Simulation summary

crystal; space group; case; functional; remark; result; experimental value
ZrPtSSe3; -; substitutional Sn on the Zr site (Sn_Zr) in a sheet, 1-in-6 replacement; MACE-MPA-0+D3(BJ) (machine-learned potential); -; substitution energy 2.58 eV; -
cubic aluminium phosphide; -; -; SCAN; -; "calculated widest gap near the Fermi level 1.933 eV; calculated gap between filled and empty levels 1.933 eV"; band gap = 2.45 eV (zincblende, 298 K, indirect)
TiPt2; Immm; (010) surface, 9.4 Å thick; r2SCAN; -; surface energy 2.70 J/m2; -
CaRu2GeAs; I4mm; -; SevenNet-l3i5 (machine-learned potential); -; volume 18.6 Å³/atom; -
MgSc4PdCu2; R-3m; -; r2SCAN; -; density of states within about 0.2 eV of the Fermi level 0.713 states/eV per atom; -
ordered PbS0.75Te0.25; Cm; neutral S vacancy defect (Vac_S) (6-fold site), 32-atom host supercell, chemical potentials taken from the elemental phases; LDA; doubtful: it includes the strain energy of another functional's geometry; formation energy 2.40 eV; -
TiNbVIr; -; (110) thin film, approx. thickness 13 Å, Co instead of the outermost Ir; PBEsol; -; density of states within about 0.2 eV of the Fermi level 0.996 states/eV per atom; -
TiV2; Fd-3m; W substituting for Ti, 1 in 8; MVS; -; density of states within about 0.4 eV of the Fermi level 2.036 states/eV per atom; -
Hf6TiC7; R-3m; neutral native C interstitial (C_i), 42-atom host supercell, chemical potentials taken from the elemental phases; HSE06; doubtful: it includes the strain energy of another functional's geometry; formation energy 2.61 eV; -
YSc3Al2N6; C2/m; neutral Al-on-Sc antisite (site 2 of 2), 36-atom cell, from the pure elements; r²SCAN+SOC; doubtful: it includes the strain energy of another functional's geometry; formation energy 2.16 eV; -
CrMnFeGa; F-43m; substitutional W on the Mn site (W_Mn), 1-in-8 replacement; optB86b-vdW; doubtful: it includes the strain energy of another functional's geometry; substitution energy 1.51 eV; -
Rb2ScInBr6; R-3; neutral native In interstitial (In_i), cell size N_atoms = 30; r2SCAN; -; "calculated widest gap near the Fermi level 2.141 eV; calculated gap between filled and empty levels 0.232 eV"; -
Ni6Cu3Sn2Sb; P-3m1; (10-10) surface, 10.8 Å thick; LDA; doubtful: it includes the strain energy of another functional's geometry; surface energy 1.65 J/m2; -
MgZn5S5Se; P3m1; P substituting for Se, 1 in 4; PBEsol+D3(BJ); doubtful: it includes the strain energy of another functional's geometry; substitution energy 1.67 eV; -
ScPd6Ga2; C2/m; (010) surface, 4.5 Å thick; r2SCAN; -; "mean distance to the nearest neighbour 2.556 Å; distance between the film's outermost nuclei 2.385 Å; shortest distance between two atoms 2.528 Å"; -
Ca2Rh4InGa3; P-4m2; neutral Ga vacancy defect (Vac_Ga) (5-fold site), cell size N_atoms = 30; r2SCAN; -; "mean outward shift of the defect site's first shell of neighbours -0.469 Å; largest shift of a host atom 1.334 Å"; -
Ti4V2C3N3; P3m1; neutral native C interstitial (C_i), cell size N_atoms = 48; HSE06; -; density of states within about 0.4 eV of the Fermi level 0.303 states/eV per atom; -
K2FeCuC6N6; P-1; -; DD-RSH-CAM; -; "calculated gap between filled and empty levels 7.395 eV; largest spin moment on one atom 0.862 μB"; -
BaSr2Zn; P4mm; -; PET-OMAD-S (machine-learned potential); -; lowest optical phonon at the zone centre (negative if imaginary) 49.01 cm⁻¹; -
HfRhSi; Pnma; -; r²SCAN+SOC; -; calculated band gap 0.00 eV; -
ordered CdS0.8Te0.2; I-4m2; -; PET-MAD-S 1.6 (machine-learned potential); -; volume 27.1 Å³/atom; -
Sc2Ir2O7; Fd-3m; neutral O vacancy defect (Vac_O) (next to 4 Sc), 44-atom host supercell, chemical potentials taken from the elemental phases; r²SCAN+D3(BJ)-ATM; -; formation energy 4.64 eV; -
Mg3Zn5S5Se3; Pm; substitutional Cl on the Se site (Cl_Se) (site 3 of 3), 1-in-6 replacement; HSE06; -; "calculated widest gap near the Fermi level 2.770 eV; calculated gap between filled and empty levels 0.000 eV"; -
Zn2SiO4 (zinc silicate); I-42m; (100) surface, 4.7 Å thick; PBEsol; -; electron affinity 4.87 eV; -
Nb2RhCo; P4/mmm; -; LDA; -; density of states within about 0.4 eV of the Fermi level 1.025 states/eV per atom; -
Nb3Co8Pt; P3m1; Hf substituting for Nb (next to 12 Co, 1 Nb and 3 Pt), 1 in 9; PBEsol; not the ground state; "lattice constant a 4.679 Å; lattice constant c 7.666 Å; mean distance from the doped site to its 16 nearest neighbours 2.793 Å; change in volume per atom 0.559 %"; -
ReO3 (rhenium trioxide); P6/mmm; (10-10) surface, 12.3 Å thick; OFR2; -; work function 6.41 eV; ReO3 (Pm-3m): work function = 6.75 eV (polycrystalline thin film)
MgHfBi; I4/mmm; substitutional Zr on the Hf site (Zr_Hf), 1-in-10 replacement; LDA; doubtful: it includes the strain energy of another functional's geometry; substitution energy -0.34 eV; -
Sr3MnSnO7; I4mm; -; PBEsol; not the ground state; "density of states within about 0.4 eV of the Fermi level 0.254 states/eV per atom; spin polarisation near the Fermi level 75.59 %; largest spin moment on one atom 2.452 μB"; -
ordered Ta0.75Nb0.25S2; Immm; -; PBEsol; -; "density of states within about 0.4 eV of the Fermi level 0.498 states/eV per atom; highest zone-centre vibration of the computed cell 449.1 cm⁻¹"; -
ZrSiO4 (zirconium orthosilicate); I41/amd; -; LDA; -; volume 10.7 Å³/atom; volume = 10.94 Å³/atom (diffraction)
Na3AuO2; P42/mnm; -; r²SCAN+rVV10; -; "calculated widest gap near the Fermi level 2.020 eV; calculated gap between filled and empty levels 2.020 eV"; -